Calculated properties

ZnTiN2 in P3m1, #156, cell parameters taken from ZnHfN2 by GLLB-SC → theoretical minimum direct energy gap 2.403 eV
NaClF2 in R-3m, #166 by r2SCAN → theoretical minimum direct energy gap 2.882 eV
Cs3TlF4 in R3m, #160 by MS2 → theoretical minimum direct energy gap 4.702 eV
Ga3AlN3As in R3m, #160 by r2SCAN (remark: doubtful: the gap is so narrow that the bands may be crossed or inverted) → theoretical minimum direct energy gap 0.114 eV
NaAgF2 in P21/m, #11, -1% uniaxial deformation along [100] by GW (G₀W₀@HSE06) → theoretical minimum direct energy gap 4.614 eV
Mg2BrI3 in Pm, #6, +1.5% uniaxial deformation along [010] by DD-r2SCANH → theoretical minimum direct energy gap 5.769 eV
AlS in Pnnm, #58 by DD-r2SCANH → theoretical minimum direct energy gap 3.133 eV
ScCd3AlO6 in R3m by DD-r2SCANH → theoretical minimum direct energy gap 2.929 eV
SrHfO3 in Cmcm, #63, biaxial ε_∥ = +3%, (010) plane by HSE06 → theoretical minimum direct energy gap 5.293 eV [measured: SrHfO3 (Pnma): band gap 6.1 eV (film, spectroscopic ellipsometry)]
SrGeBr in R-3m, #166 by HISS → theoretical minimum direct energy gap 0.408 eV, harmonic average of the effective mass of holes over crystal directions 0.958 m_0
CdSiO3 in Ibam, #72, cell parameters taken from ZnSiO3 by HSE06 → theoretical minimum direct energy gap 4.149 eV [measured: unstrained CdSiO3 (P21/c): band gap 5.1 eV (powder, 10 K, synchrotron UV-VUV luminescence excitation edge)]
CsSrH2F in P4/mmm by HSE06 → theoretical minimum direct energy gap 3.790 eV
Cu2CdGeSeSTe2 in Cm by HSE06 → theoretical minimum direct energy gap 0.689 eV
CaCdOSe in P63mc, #186 by r2SCAN → theoretical minimum direct energy gap 1.630 eV
Ba3SnTi2O9 in P-3m1, #164 by HSE06 → theoretical minimum direct energy gap 4.190 eV
hexagonal Y2O3 in P-3m1, #164, +3.6% shear deformation between [0001] and [11-20] by r2SCAN+D3(BJ) → theoretical minimum direct energy gap 5.205 eV [measured: unstrained Y2O3 (Ia-3): band gap 5.6 eV (approximate value)]
BiAuOSe in Cmme, on the lattice of YAuOSe by HSE03 → theoretical minimum direct energy gap 0.703 eV
GaAl2P2Sb in I-4m2, #119, [001] axis strained by -3.6%, remaining dimensions unchanged by vdW-DF-cx → theoretical minimum direct energy gap 0.934 eV
LaPdP in F-43m, #216 by B1WC → theoretical minimum direct energy gap 1.842 eV
Ga2Sc2AlN5 in R3m, #160 by HSE06 → theoretical minimum direct energy gap 2.556 eV
SiGeO4 in I41/a by HSE06+D3(BJ) → theoretical minimum direct energy gap 5.842 eV
NaCuHgSnSSe3 in P1, #1 by HSE06 → theoretical minimum direct energy gap 0.884 eV
Ca4TeSeF4 in Cmmm, #65, biaxial ε_∥ = +3%, (001) plane by HSE06 → theoretical minimum direct energy gap 3.037 eV, strain energy 10.23 meV atom⁻¹, average in-plane stress (tensile positive) 2.803 GPa
Sr3BaS4 in P4/mmm by MVS → theoretical minimum direct energy gap 2.965 eV
SrZnO2 in R-3m, #166, external pressure of 3 GPa by HSE06 → theoretical minimum direct energy gap 4.571 eV [measured: SrZnO2 (Pnma): band gap 3.95 eV (nanostructure, optical absorption edge)]
Ag2SiTeO6 in R3, #146 by PBEsol → theoretical minimum direct energy gap 0.529 eV
YGe2NbO8 in I-4, #82 by r2SCAN → theoretical minimum direct energy gap 3.377 eV
Si2C3 in C2/m, #12 by LDA → theoretical minimum direct energy gap 1.522 eV
Mg2ZrTiO6 in C2/m by HSE06 → theoretical minimum direct energy gap 3.908 eV
KTaF6 in Fm-3m, #225 by DSH → theoretical minimum direct energy gap 13.98 eV
CuGaBr4 in I-4, #82, cell parameters taken from CuAlBr4 by SCAN0 → theoretical minimum direct energy gap 4.309 eV
Li2HfI6 in R-3, #148 by evGW0@r2SCAN → theoretical minimum direct energy gap 4.187 eV